TiTa$_2$Nb$_2$Ru$_5$ (space group P4/mmm, #123) | PET-MAD-S 1.6 (machine-learned potential) | elastic constant C44 66.16 GPa | Poisson's ratio (Hill average) 0.371 | longitudinal speed of sound in a polycrystal 4.601 km/s | transverse speed of sound in a polycrystal 2.085 km/s | elastic Debye temperature 280.0 K
Ti$_4$AlGeC$_2$ (space group P-6m2, #187) | SCAN | density of states within about 0.2 eV of the Fermi level 0.357 states/eV per atom
Si$_2$N$_2$O (disilicon dinitride oxide) (space group Cmc2$_1$, #36), (010) in-plane biaxial strain of -3% | PET-OMat-S (machine-learned potential) | energy relative to the unstrained cell 22.10 meV/atom | mean in-plane stress, positive in tension -9.624 GPa
Sn2Ge3Si3 (space group Cm), +0.8% uniaxial strain along [001] | GFN1-xTB (tight binding) | energy relative to the unstrained cell 0.380 meV/atom | uniaxial stress, positive in tension 0.632 GPa
ordered CdSe$_{0.5}$Te$_{0.5}$ (space group R-3m, #166) | DFT-PBEsol | volume 24.7 Å³/atom
tetragonal potassium hexafluoroantimonate (space group P4$_2$/mcm, #132), pressure: 10 GPa | DFT-PBEsol | lattice constant a 4.953 Å | lattice constant c 8.749 Å | density 4.253 g/cm³ | mean distance to the nearest neighbour 1.941 Å | shortest distance from Sb to its first shell of neighbours 1.876 Å | longest distance from Sb to its first shell of neighbours 1.909 Å [expt.: KSbF6 (P42/mcm) at ambient pressure: a = 5.16, c = 10.07 Å (single crystal, single-crystal X-ray diffraction); KSbF6 (cubic, Ia-3) at ambient pressure: density 3.457 g/cm³]
PbSiCTe (space group R3m), at 3 GPa | r2SCAN+rVV10 | volume 24.2 Å³/atom
In$_3$AlSb$_2$As$_2$ (space group C2, #5) | AM05 | calculated band gap 0.00 eV